hybrid DFT (HSE06) predicts that MgAl₃Te₄I [P3m1, no. 156] has a calculated least direct gap of 2.13 eV. hybrid DFT (HSE06) gives wulfenite (lead molybdenum oxide) a calculated least direct gap of 3.76 eV. hybrid DFT (HSE06) gives zinc hexathiohypodiphosphate [C2/m, no. 12] a calculated least direct gap of 3.50 eV. hybrid DFT (HSE06) gives cadmium metagermanate [R3̄c, no. 167] a calculated least direct gap of 2.93 eV. hybrid DFT (HSE06) predicts that antimony(III) oxide fluoride [Pbcm, no. 57] has a calculated least direct gap of 4.70 eV. hybrid DFT (HSE06) gives CsCeCuS₃ [Cmcm, no. 63] a calculated least direct gap of 1.89 eV. hybrid DFT (HSE06) gives WMoSe₄ [P6̄m2, no. 187] a calculated least direct gap of 1.68 eV. Experimentally, WMoSe4 (alloy, P63/mmc) has a smallest direct gap of 1.6 eV (80 K, reflectance). hybrid DFT (HSE06) gives Tl₂IBr [P6₃/mmc, no. 194] a calculated least direct gap of 2.48 eV. hybrid DFT (HSE06) predicts that Bi₂CdGeO₆ [Cc, no. 9] has a calculated least direct gap of 4.10 eV, a density of 7.50 g/cm³ and an energy above competing phases of 40 meV/atom. hybrid DFT (HSE06) gives LuHSe [P6̄m2, no. 187] a calculated least direct gap of 2.71 eV. hybrid DFT (HSE06) predicts that Rb₃Bi [P6₃/mmc, no. 194] has a calculated least direct gap of 0.33 eV and a density of 3.70 g/cm³. In the lab, Rb3Bi (cubic) shows a density of 4.27 g/cm³ (X-ray density). hybrid DFT (HSE06) gives PtRhSeBr₅ [P1̄, no. 2] a calculated least direct gap of 1.79 eV. hybrid DFT (HSE06) gives CsNd₂CuSe₄ [Cmcm, no. 63] (remark: 4f levels left out) a calculated least direct gap of 1.73 eV. hybrid DFT (HSE06) gives LiCrS₂ [I4₁/amd, no. 141] a calculated least direct gap of 1.11 eV. hybrid DFT (HSE06) gives LiTl2ScCl6 [R-3] a calculated least direct gap of 5.09 eV. hybrid DFT (HSE06) predicts that BaMg₂Se₃ [Immm, no. 71] has a calculated least direct gap of 2.78 eV. hybrid DFT (HSE06) predicts that Na₂TaAsO₆ [Fm3̄m, no. 225] has a calculated least direct gap of 4.60 eV and a calculated band gap with spin-orbit coupling of 4.56 eV. hybrid DFT (HSE06) gives CsSbO₂ [C2/c, no. 15] a calculated least direct gap of 3.40 eV, a calculated band gap with spin-orbit coupling of 3.35 eV, a density of 4.81 g/cm³ and an energy above competing phases of -37 meV/atom. r²SCAN+rVV10 predicts that CsCl₃ [Pnma, no. 62] has a calculated least direct gap of 2.87 eV. hybrid DFT (HSE06) predicts that CsGaH4 [P42/nmc] has a calculated least direct gap of 5.74 eV. r²SCAN+rVV10 predicts that Sn2I3Br [P21/m] has a calculated least direct gap of 2.28 eV. hybrid DFT (HSE06) gives Hg₃Se₂Br₂ [P4̄m2, no. 115] a calculated least direct gap of 0.82 eV. Experimentally, Hg3Se2Br2 (C2/m) has a band gap of 2.22 eV (direct). hybrid DFT (HSE06) predicts that Na₄BaSb₂ [R3̄m, no. 166] has a calculated least direct gap of 1.44 eV. hybrid DFT (HSE06) predicts that RbInSiO4 [Pna21] has a calculated least direct gap of 4.74 eV.